Calculated properties

[r²SCAN] KPaO3 (P4/mbm): atomic volume = 16.5 Å³ per atom
[r2SCAN+rVV10] Ba3InSe4Cl (I4/mcm): net magnetization = 0.00 μ_B/atom
[r²SCAN] M'-LuTaO4 (P2/c): ΔHf = -3.52 eV per atom
[r²SCAN] ZnPt(CN)4 (Cccm): static dielectric constant κ = 4.0
[r2SCAN+rVV10 with independent particles and HSE06's gap, at 589 nm] delafossite AgInO2 (R-3m): double refraction at 589 nm (if that is longer than the direct-gap wavelength) = 0.111, refractive index at 589 nm (for photon energies below the direct gap) = 2.24
[r2SCAN+rVV10] KNa2Nb3O9 (P3c1): static dielectric constant κ = 46.6
[PBEsol, at 300 K with vibrations] Ga3Si5P2 (R-3m): PBEsol volume at 300 K including vibrational effects = 20.48 Å³ per atom
[r²SCAN] KNa2BN2 (I4/mmm): density = 2.26 g cm⁻³, energy above the convex hull of competing phases = -36 meV atom⁻¹, E_coh = 3.78 eV per atom
[r²SCAN] NaSnBr3 (P63): high-frequency dielectric constant = 4.34
[r²SCAN] SrLaSe2 (P4/nmm): density = 5.42 g cm⁻³, energy above the convex hull of competing phases = 19 meV atom⁻¹, E_coh = 4.99 eV per atom, electronic DOS g(EF) = 0.26 per eV per atom
[HSE] arsenopyrite-type FeAsSe: calculated VBM–CBM gap = 1.14 eV; vs expt.: band gap 0.6 eV (arsenopyrite type, ceramic, thermal gap, from resistivity at 600-900 K, resistivity vs temperature)
[r²SCAN] Rb3LuF6 (C2/c): density = 4.66 g cm⁻³, energy above the convex hull of competing phases = -5 meV atom⁻¹, E_coh = 4.73 eV per atom
[r²SCAN] Na3IrH6 (P2_1/c): atomic volume = 10.6 Å³ per atom
[r2SCAN+rVV10] CsNa2NbS4 (I-42m): density = 2.88 g cm⁻³, energy above the convex hull of competing phases = 29 meV atom⁻¹, E_coh = 4.12 eV per atom
[r²SCAN] Ag2HgI4 (P2_1): density = 5.75 g cm⁻³, energy above the convex hull of competing phases = 23 meV atom⁻¹, E_coh = 1.92 eV per atom; vs expt.: Ag2HgI4 (I-4): density 5.93 g/cm³
[an independent-particle absorption spectrum (r2SCAN+rVV10, shifted to HSE06's gap)] CsNbS2 (P6_3/mmc): birefringence Δn at 589 nm = 0.909, real part of the complex refractive index at 589 nm = 3.62, calculated offset of the absorption edge above Eg = 0.71 eV
[PBEsol with the coupling to phonons] Lu2PdPt (Fm-3m): γ = 6.52 mJ/(mol K²)
[a calculation of effective masses (r2SCAN on HSE06+D3's structure, without spin-orbit coupling)] TlAgS (Pnma): minimum eigenvalue of the hole effective-mass tensor = 0.57 m₀, maximum eigenvalue of the hole effective-mass tensor = 1.01 m₀, splitting between the top two valence bands at the VBM = 0.45 eV, minimum energy separation to the next conduction band for states near the CBM = 0.24 eV, closest approach in energy of the top valence band to the next lower band around the VBM = 0.09 eV, larger of mean me* and mean mh* at the r²SCAN level = 0.68 m₀
[r2SCAN+rVV10] α-YSF (P4/nmm): ΔHf = -3.40 eV per atom
[r²SCAN] LiRuAl2 (Fm-3m): density = 5.01 g cm⁻³, E_coh = 4.28 eV per atom, electronic DOS g(EF) = 0.366 per eV per atom
[r2SCAN+D4] Hg3AlOF7 (P3m1): ΔHf = -2.07 eV per atom
[r2SCAN+rVV10] hexagonal elpasolite Cs2NaAlF6: net magnetization = 0.00 μ_B/atom
[HSE] LiBeSb (F-43m): static dielectric constant κ = 14.2
[r2SCAN+rVV10] KInCl2 (Cmcm): ΔHf = -1.62 eV per atom
[Boltzmann equation in PET-OMat, on a structure that the potential relaxed and DFT didn't] Ho3SbO3 (C2/m), temperature: 300: mean LTC at 300 K (phonon Boltzmann equation, machine-learned force field) = 1.63 W/(m·K), MLIP-BTE lattice thermal conductivity κL in the best-conducting direction at 300 K = 2.29 W/(m·K), κL along the lowest-κ direction at 300 K (MLIP, BTE) = 1.27 W/(m·K), lattice thermal conductivity anisotropy ratio κ_max/κ_min at 300 K (BTE, machine-learned potential) = 1.80, orientation-averaged phonon thermal conductivity at 300 K excluding phonon-isotope scattering (BTE with MLIP force constants) = 1.63 W/(m·K), avg. phonon linewidth/frequency (300 K, BTE, ML potential) = 5.9 %
[r2SCAN+rVV10] Li2ZnSnS4 (Pc): net magnetization = 0.00 μ_B/atom
[the Bethe-Salpeter equation (on r2SCAN's bands)] Ca2VN3 (C2/c): lowest singlet exciton binding energy from the Bethe–Salpeter equation = 0.406 eV, energy separation from S1 to the first bright excitonic state = 33 meV, energy spacing from the lowest singlet exciton (S1) to the first nondark one = 33 meV, total oscillator strength f_tot of the first bright exciton = 1.78 per nm³, f_osc (first bright exciton, optimal polarization) = 5.3 per nm³, energy of the lowest singlet exciton relative to the lowest triplet = 68.8 meV
[r²SCAN] NiCuGa (P4mm): net magnetization = 0.00 μ_B/atom
[r²SCAN] ScTi2B4C (R-3m): ΔHf = -1.00 eV per atom
[GGA-PBEsol] Ba2PdTe4 (Immm): ΔHf = -1.09 eV per atom
[DFT-LDA] SnO2 (C2/m): atomic volume = 12.5 Å³ per atom; vs expt.: SnO2 (P42/mnm): volume 11.91 Å³/atom (diffraction)
[HSE] KAgCdAs4 (I-4m2): calculated VBM–CBM gap = 0.00 eV